First-principles data

LiZn2AlSe4 in No. 82
functional: HSE12+SOC
calculated minimum direct band gap: 3.225 eV
G_VRH: 25.25 GPa
Hill Young's modulus E_H: 65.39 GPa
single-crystal elastic constant C11: 74.33 GPa
single-crystal elastic constant C12: 43.21 GPa
single-crystal elastic constant C13: 41.88 GPa

Cs2KSnOF5 in No. 107, under uniaxial strain of -2.4% in the [110] direction
functional: HSE06
mean transverse normal strain: 0.662 %

Sr4CoAg3 in R-3m
functional: r2SCAN
remark: not the ground state
isotropic aggregate V_S: 1.669 km/s
elastic-constant Debye temperature T_D: 180.1 K

CaMgV4O10 in No. 38
functional: r2SCAN+rVV10
remark: doubtful: it includes the strain energy of another functional's geometry
formation energy: -2.8 eV atom⁻¹

Sr4AgCu3 in Pmm2, +1% uniaxial strain along [100]
functional: PBEsol
electronic density of states near the Fermi level (within about 0.2 eV): 0.551 states/eV per atom
E_strain: 0.180 meV/atom
longitudinal stress in uniaxial tension (+) or compression (−): 0.291 GPa

γ-tellurium dioxide, under uniaxial strain of +1% in the [001] direction
functional: DSH+SOC
calculated minimum direct band gap: 5.451 eV
50th-percentile optical transition energy: 8.902 eV
measured: unstrained TeO2 (alpha-TeO2 (paratellurite), P41212): smallest direct gap = 3.79 eV (powder, diffuse reflectance spectroscopy)

Fe7Au9 in No. 139, lattice fixed to that of Fe7Pd9
functional: HSE06
electronic density of states near the Fermi level (within about 0.4 eV): 0.391 states/eV per atom
near-E_F spin polarization: -8.45 %
maximum local spin moment: 3.549 μB

AlW4Mo5 in P4/mmm
functional: r2SCAN
volume per atom: 16 A^3/atom

barium peroxide (BaO2) in No. 141
functional: PET-OMat-S (machine-learned potential)
remark: doubtful: it relaxed to a cell whose proportions differ from the given one's by over 8%
relative energy vs. the I4/mmm polymorph: 800.9 meV/atom

UAu2 in Cmcm
functional: SevenNet-0 (machine-learned potential)
remark: doubtful: it relaxed to a cell whose proportions differ from the given one's by over 8%
G_VRH: 11.89 GPa
Hill Young's modulus E_H: 34.24 GPa
Voigt-Reuss-Hill Poisson ratio ν_VRH: 0.440
longitudinal sound speed in the polycrystalline material: 2.659 km/s
isotropic aggregate V_S: 0.869 km/s
elastic-constant Debye temperature T_D: 104.7 K

NbCoSi in No. 216
functional: r2SCAN+rVV10
volume per atom: 15 A^3/atom

TiVMo2O6 in No. 146, under uniaxial strain of -2% in the [0001] direction
functional: r2SCAN
remark: doubtful
near-E_F spin polarization: -11.84 %
maximum local spin moment: 1.443 μB
E_strain: -4.002 meV/atom

Al2Ga2N2PAs in No. 8
functional: r2SCAN
formation energy: -0.6 eV atom⁻¹

BaPtS3 in P63/mmc
functional: HSE06
calculated minimum direct band gap: 1.897 eV

Ru2CoPt4Ag in No. 123
functional: HSE06
remark: doubtful; without LO-TO splitting
highest Γ-point phonon frequency: 226 cm^-1

SrPtGa in No. 198
functional: PBEsol
volume per atom: 25 A^3/atom

ZrNi2In5 in No. 139, (001) biaxial strain, ε = +1.5%
functional: r2SCAN
unit-cell parameter a: 4.407 Å
lattice constant c: 15.68 Å
density: 8.538 g/cm³
average nearest-neighbour interatomic distance: 2.743 Å
shortest In nearest-neighbour distance: 2.619 Å
first-shell In bond distance (max.): 3.213 Å

KCo2S2 in I4/mmm
functional: WC
electronic density of states near the Fermi level (within about 0.2 eV): 0.850 states/eV per atom
near-E_F spin polarization: -38.21 %

Hg2Mg3S4Se in No. 119
functional: HSE06
calculated minimum direct band gap: 2.340 eV

La2InTe in No. 63
functional: r2SCAN
volume per atom: 34 A^3/atom

MgSbAlTe4 in No. 82
functional: PBE0
volume per atom: 35 A^3/atom

RuAgF6 in No. 148, under uniaxial strain of -1.2% in the [0001] direction
functional: HSE06
calculated band gap E_g: 2.4 eV

La2Ni4CoSi3 in No. 115, under +1.8% shear between [100] and [001]
functional: r2SCAN
electronic density of states near the Fermi level (within about 0.2 eV): 0.729 states/eV per atom
near-E_F spin polarization: -15.44 %
maximum local spin moment: 1.941 μB
E_strain: 1.173 meV/atom
stress in shear: 1.299 GPa

Ba3SrFe2O6 in No. 5
functional: PBEsol
volume per atom: 16 A^3/atom

HgCd2S2Se in No. 160
functional: PET-OMAD-S+D3(BJ) (machine-learned potential)
remark: without LO-TO splitting
highest Γ-point phonon frequency: 289 cm^-1

Ba6Zn5O15 in R32
functional: SevenNet-0 (machine-learned potential)
wavenumber of the lowest-lying optical phonon at the Brillouin zone centre (negative if imaginary): -58.27 cm^-1

ZrS2I2 in P-1
functional: rev-vdW-DF2
remark: doubtful
average electron effective mass: 1.75 m₀

HfZn3AlGa2 in No. 12, C2/m ordered phase, 67% dissimilar pairs
functional: vdW-DF
electronic density of states near the Fermi level (within about 0.4 eV): 0.273 states/eV per atom

PdNi2In in No. 123, (001) biaxial strain, ε = +1%
functional: r2SCAN
net magnetic moment μ: 0.2 μB/atom

tantalum pentafluoride (TaF5) in No. 85
functional: TASK
average electron effective mass: 2.57 m₀

HfCd in No. 129
functional: SevenNet-l3i5 (machine-learned potential)
single-crystal elastic constant C11: 94.75 GPa
single-crystal elastic constant C12: 47.57 GPa
single-crystal elastic constant C13: 44.19 GPa
single-crystal elastic constant C33: 88.56 GPa
single-crystal elastic constant C44: -10.44 GPa

Ti6Fe5Al in Immm
functional: MACE-MPA-0 (machine-learned potential)
volume per atom: 13 A^3/atom